Simulation summary

MgZn2O3 [P3m1] (+1.5% uniaxial strain along [0001]) was studied in PBE0, where its calculated VBM–CBM gap equals 3.65 eV. Measurements on MgZn2O3 (alloy, P63mc) find a band gap of 3.99 eV (film, optical transmission).
zinc-blende InP was studied in GW (G₀W₀@PBE), where its calculated VBM–CBM gap equals 1.18 eV. In experiments on it, the band gap is 1.35 eV (sphalerite, at Γ).
Within PBE, rock-salt SSr [Fm3̄m] (+1% uniaxial strain along [001], other dimensions held) is found to have a calculated VBM–CBM gap of 2.60 eV. In the lab, unstrained SSr (rock salt, Fm-3m) shows a band gap of 4.3 eV (indirect).
Within SCAN, PbSr₂ [Pnma] is found to have a calculated VBM–CBM gap of 0.00 eV.
B1 BaTe was studied in PBE0, where its calculated VBM–CBM gap equals 2.66 eV.
rock-salt AsSc [Fm3̄m] (at 10 GPa) was studied in r2SCAN, where its calculated VBM–CBM gap equals 0.00 eV. In the lab, AsSc (Fm-3m) at ambient pressure shows a band gap of 0 eV (metallic, no gap).
Al₃GaP₄ [P4̄3m] was studied in HSE06+D3(BJ), where its calculated VBM–CBM gap equals 2.31 eV.
Within HSE06@PBE, CuAu-ordered AlAs₂Ga (-1.2% uniaxial strain along [001]) is found to have a calculated VBM–CBM gap of 1.74 eV.
Within r2SCAN, AlB2-type HfB2 [P6/mmm] (-2.4% uniaxial strain along [0001]) is found to have a calculated VBM–CBM gap of 0.00 eV. As measured, unstrained HfB2 (P6/mmm) has a band gap of 0 eV (a metal, no gap).
AlCu₂Ru [Fm3̄m] (on the lattice of ZrCu2Al) was studied in PW91, where its calculated VBM–CBM gap equals 0.00 eV.
Within TASK, hexagonal Li₃P [P6₃/mmc] is found to have a calculated VBM–CBM gap of 1.74 eV.
Within PBE+D4, NaInO2 [R-3m] is found to have a calculated VBM–CBM gap of 2.00 eV. When it is measured, the band gap is 3.9 eV (rhombohedral delafossite, powder, diffuse reflectance spectroscopy).
antiperovskite BrK₃O was studied in HSE06@PBE, where its calculated VBM–CBM gap equals 2.44 eV.
Within GW (G₀W₀@PBEsol), tetragonal O₃PbTi [P4mm] is found to have a calculated VBM–CBM gap of 3.58 eV.
AlGaN₃Sc [P3m1] was studied in HSE03, where its calculated VBM–CBM gap equals 2.32 eV.
D019 AlTi₃ was studied in AM05, where its calculated VBM–CBM gap equals 0.00 eV. Measurements on AlTi3 (P63/mmc) find a band gap of 0 eV (metallic, no gap).